Simulation summary

When WSSe (space group P-6m2) is calculated with GFN1-xTB (tight binding) (remark: without LO-TO splitting), the highest optical phonon frequency at Γ is 439 cm^-1. Measurements on WSSe (Janus 2H-type monolayer, P3m1) find a highest zone-centre phonon of 423 cm⁻¹ (monolayer, 10 K, Raman).
When Cd6SeTe5 (space group Cm) is calculated with Stillinger-Weber (force field) (remark: without LO-TO splitting), the highest optical phonon frequency at Γ is 228 cm^-1.
When Nb3CB2 (space group Amm2) is calculated with PET-OMAD-S (machine-learned potential) (remark: without LO-TO splitting), the highest optical phonon frequency at Γ is 1045 cm^-1.
We ran PET-MAD-S 1.6+D3(BJ) (machine-learned potential) on GeSSe (space group P3m1) (remark: without LO-TO splitting) and found that its highest optical phonon frequency at Γ is 362 cm^-1.